DFT results

[MS0] Au4In2SbSn [Pmm2]: atomic volume = 21.0 Å³ per atom
[HSE06] Cd4HgTe5 [Cm]: atomic volume = 35.3 Å³ per atom
[GGA-PBEsol] GeIrSe [P21]: atomic volume = 17.7 Å³ per atom
[HSE06] CsAg3Se2 [C2/m]: atomic volume = 27.0 Å³ per atom [experiment: volume = 26.02 Å³/atom (diffraction)]
[r²SCAN] KLaS2 [R-3m]: atomic volume = 29.2 Å³ per atom [experiment: volume = 28.79 Å³/atom (300 K, diffraction)]
[r²SCAN] AgAuCuI4 [C2]: atomic volume = 33.5 Å³ per atom
[GGA-PBEsol] Au2PdTi [Pmmn]: atomic volume = 15.7 Å³ per atom
[GGA-PBEsol] Cr2NiS4 [C2/m]: atomic volume = 14.5 Å³ per atom